First-principles data

ordered Sc$_{0.8}$In$_{0.2}$N (I4/m, no. 87)
functional: PET-OMat-S+D3(BJ) (machine-learned potential)
mean atomic volume: 11.5 Å3/atom

HfTi2VO8 (Pmmm), +2% uniaxial strain along [001]
functional: MACE-MPA-0 (machine-learned potential)
mean atomic volume: 11.3 Å3/atom

ordered Si$_{0.5}$Ge$_{0.5}$ (Pm, no. 6)
functional: Tersoff (force field)
mean atomic volume: 21.3 Å3/atom

AuITe$_{2}$ (Pmma, no. 51), biaxially strained by +3% in the (010) plane
functional: PBE+D3(BJ)
mean atomic volume: 32.2 Å3/atom
experiment: unstrained AuITe2 (Pmma): volume 30.24 Å³/atom (diffraction)

BGaP$_{2}$ (P$\bar{4}$m2, no. 115)
functional: PBEsol+D3(BJ)
mean atomic volume: 15.4 Å3/atom

α-elemental boron, -0.75% [1$\bar{1}$00] uniaxial strain
functional: r2SCAN
mean atomic volume: 7.2 Å3/atom
experiment: unstrained B (R-3m): volume 7.32 Å³/atom (diffraction)

HfO$_{9}$Pb$_{3}$Ti$_{2}$ (Cmmm, no. 65), under 8 GPa
functional: r2SCAN
mean atomic volume: 12.3 Å3/atom

CrMnTe2 (Pmma), started as Pmc21
functional: MACE-MPA-0 (machine-learned potential)
remark: doubtful: it relaxed to a cell whose proportions differ from the given one's by over 8%
mean atomic volume: 23.6 Å3/atom

rock salt zirconium monosulfide
functional: PET-OMat-S (machine-learned potential)
mean atomic volume: 17.9 Å3/atom
experiment: ZrS (P4/nmm): volume 19.88 Å³/atom (diffraction)

ilmenite TiFeO3 (R-3), +1% uniaxial strain along [0001]
functional: PBEsol
mean atomic volume: 10.2 Å3/atom
experiment: unstrained TiFeO3 (R-3): volume 10.53 Å³/atom (diffraction)

Pd (palladium)
functional: EAM (force field)
mean atomic volume: 14.7 Å3/atom
experiment: volume 14.75 Å³/atom (diffraction)

O$_{6}$Si$_{2}$Sn (C222, no. 21)
functional: rigid-ion Morse (force field)
mean atomic volume: 16.8 Å3/atom